Computed values

Q: What does MACE-MPA-0 (machine-learned potential) give for Fe7Ni (space group P-6m2)?
A: The frequency of the lowest Γ-point optical mode (negative values denote imaginary frequencies) is 34.71 cm-1.

Q: What does LDA give for AlCa2O6Ta (space group P4/mmm)?
A: The c33 is 353.0 GPa and the c44 is 83.62 GPa.

Task: estimate the r2SCAN result for CoGeNiSi (space group P2_1) ((010) in-plane biaxial strain of +1.5%).
Answer: near-Fermi-level density of states (DOS, window half-width ≈ 0.2 eV) 0.427 states/eV per atom

Q: What does r2SCAN give for Al2N6Sc3Y (space group P3m1) (ordered P3m1 structure with 8% unlike-atom pairs)?
A: The V/N is 10.9 Å3/atom.

Task: estimate the r2SCAN result for AlCWZr (space group P-3m1) (ordered P3m1 structure with 17% unlike-atom pairs).
Answer: near-Fermi-level density of states (DOS, window half-width ≈ 0.4 eV) 0.367 states/eV per atom and ΔE relative to the P-6m2 configuration -1.306 meV/atom

Task: estimate the PBEsol result for Al2O6SrZr (space group R32) (remark: doubtful).
Answer: harmonic average of the effective mass of holes over crystal directions 1.913 m_0

Q: What does r2SCAN give for ordered Hf0.25Ti0.75Si (space group P2_1/m) (ordered P21/m structure with 30% unlike-atom pairs)?
A: The V/N is 15.3 Å3/atom.

Q: What does PBE give for CsCl-type CsH (space group Pm-3m) (strained +0.75% in shear between [110] and [001])?
A: The frequency of the lowest Γ-point optical mode (negative values denote imaginary frequencies) is 277.2 cm-1 and the average ε∞ is 3.567.

Q: What does PBE give for TiO2 (space group P3121)?
A: The calculated band-gap energy is 3.29 eV.
In the lab, TiO2 (TiO2(B)) shows a band gap of 3.0 eV (n-type).

Task: estimate the r2SCAN+D4 result for wurtzite SZn (space group P6_3mc) (starting prototype: wurtzite).
Answer: formation enthalpy -1.04 eV atom⁻¹
Experiment gives SZn (phase not stated) a formation enthalpy of -48.5 kcal/mol (298 K).

Task: estimate the PBEsol result for Al3AsP2 (space group P3m1) (uniaxially strained by -0.5% along [0001]).
Answer: V/N 21.2 Å3/atom

Q: What does HSE06@PBE give for ordered InSe0.5S0.5 (space group P-6m2)?
A: The calculated direct gap Eg,dir is 1.199 eV.

Task: estimate the RPBE result for Hf2KLuO6 (space group Pmm2) (remark: doubtful: it includes the strain energy of another functional's geometry).
Answer: formation enthalpy -2.90 eV atom⁻¹

Q: What does SevenNet-0 (machine-learned potential) give for KNbO3 (space group R-3)?
A: The formation enthalpy is -2.46 eV atom⁻¹.
When KNbO3 (orthorhombic perovskite, Amm2) is measured, the formation enthalpy is -1336 kJ/mol (powder, 298 K, oxide melt solution calorimetry with thermochemical cycle).

Q: What does SevenNet-0 (machine-learned potential) give for Cu2FN (space group P-4m2)?
A: The frequency of the lowest Γ-point optical mode (negative values denote imaginary frequencies) is -56.26 cm-1.

Task: estimate the PET-OMat-S (machine-learned potential) result for rock-salt HNa.
Answer: formation enthalpy -0.22 eV atom⁻¹
Experimentally, it has a formation enthalpy of -56.3 kJ/mol (at 298 K, from a table of selected values).